[vdW-DF3-opt2] Ba2Au5BiSb2 (P-4m2, no. 115): density of states within about 0.2 eV of the Fermi level = 0.404 states/eV per atom
[MACE-MPA-0 (machine-learned potential)] RhCo2Ni2Al5 (P4/mmm, no. 123): formation energy = -0.71 eV/atom
[WC] BaLuTe2F (P4/mmm, no. 123): elastic constant C33 = 140.0 GPa, elastic constant C44 = 19.40 GPa, Poisson's ratio (Hill average) = 0.257, longitudinal speed of sound in a polycrystal = 3.825 km/s, transverse speed of sound in a polycrystal = 2.188 km/s, elastic Debye temperature = 233.5 K
[r2SCAN meta-GGA] dicalcium ruthenate (Ca2RuO4) (Cmce, no. 64), at 4 GPa: volume = 12.2 Å³/atom; vs measured: Ca2RuO4 (Pbca) at ambient pressure: volume = 12.69 Å³/atom (diffraction)